Simulation summary

Formula & Space group & System & Theory & Remark & Computed band gap [eV] & observed \\
\hline
MgMnC$_{2}$O$_{6}$ & R-3, no. 148 & -0.5% biaxial strain in the (10-10) plane & DFT-r2SCAN & - & 3.50 & - \\
Ga$_{2}$PbBr$_{6}$ & R3, no. 146 & - & HSEsol & - & 3.33 & - \\
Cs$_{2}$LiAlCl$_{6}$ & Fm-3m, no. 225 & - & evGW@r2SCAN & - & 7.46 & - \\
Ba$_{3}$OS$_{2}$ & P-3m1, no. 164 & +0.8% uniaxial strain along [1-100] & B1WC & - & 3.03 & - \\
LaS$_{2}$ & C2/m, no. 12 & - & DFT-HSE06 & - & 2.75 & - \\
MgYZnGe$_{2}$ & P3m1, no. 156 & - & DFT-HSE06 & - & 0.00 & - \\
FeSi-type RuSi & P2$_{1}$3, no. 198 & -1% biaxial strain in the (111) plane & DFT-HSE06 & - & 0.63 & unstrained RuSi (P213): band gap = 0.26 eV (electrical transport) \\
CO$_{2}$ & Pna2$_{1}$, no. 33 & - & DFT-PBEsol & - & 7.47 & - \\
thortveitite-type Sc$_{2}$Si$_{2}$O$_{7}$ & - & -0.5% uniaxial strain along [001] & DFT-HSE06 & - & 6.39 & - \\
La$_{2}$MnO$_{4}$ & I4/mmm, no. 139 & - & vdW-DF2 & not the ground state & 0.00 & - \\
SnPbSi & P-3m1, no. 164 & on the lattice of SnGeSi & HSEsol+SOC & - & 0.00 & - \\
ordered K$_{0.5}$Li$_{0.5}$GaS$_{2}$ & I-4, no. 82 & - & DFT (LDA) & - & 2.45 & - \\
Ni$_{6}$Ge$_{2}$Si & P-62m, no. 189 & +1% biaxial strain in the (0001) plane & DFT-r2SCAN & - & 0.00 & - \\
Zr$_{2}$SnS$_{2}$Se$_{4}$ & P3m1, no. 156 & - & HSE06+D3(BJ) & - & 0.79 & - \\
NaKSeO$_{4}$ & I-4, no. 82 & - & MS-B86bl & - & 4.37 & - \\
ordered In$_{0.4}$Al$_{0.6}$As & I-4m2, no. 119 & - & DFT-HSE06 & - & 1.73 & - \\